We ran PBEsol on CsRbKP (F-43m, #216) (remark: doubtful) and found that its average ε∞ is 7.301 and its static refractive index n(0) averaged over directions is 2.702.
We ran PBEsol on Cs2Pd2PtSe4 (Fmmm, #69) (+1.5% biaxial strain in (010), no Poisson relaxation) (remark: doubtful) and found that its average ε∞ is 7.092 and its static refractive index n(0) averaged over directions is 2.663.
When Pb2HfZrO6 (Imm2, #44) is calculated with r2SCAN, the average ε∞ is 5.292 and the static refractive index n(0) averaged over directions is 2.300.
When Ba3SrGe2S8 (Pm) is calculated with r2SCAN, the average ε∞ is 4.556 and the static refractive index n(0) averaged over directions is 2.135.
We ran PBEsol on KNaNb2O6 (Pm, #6) and found that its average ε∞ is 5.464 and its static refractive index n(0) averaged over directions is 2.338. Measurements on KNaNb2O6 (alloy, Amm2) find an electronic permittivity of 4.8 (99% dense, 295 K, oscillator fit to infrared reflectivity and THz spectra). Measurements on Na0.5K0.5NbO3 (alloy, Amm2) find a refractive index of 2.247 (film, at 670 nm, in the basal plane, 298 K, waveguide refractometry).
When HfCl4 (I4_1/amd, #141) is calculated with r2SCAN, the average ε∞ is 4.277, the static refractive index n(0) averaged over directions is 2.068 and the double refraction (ne − no) is -0.151.
We ran r²SCAN+D3(BJ)-ATM on Zn2HfSnO6 (R3, #146) and found that its average ε∞ is 4.299, its static refractive index n(0) averaged over directions is 2.073 and its double refraction (ne − no) is -0.107.
When CsMgAgSe2 (Cmme, #67) (at the lattice parameters of CsMgAgS2) is calculated with r²SCAN+D3(BJ), the average ε∞ is 4.970 and the static refractive index n(0) averaged over directions is 2.229.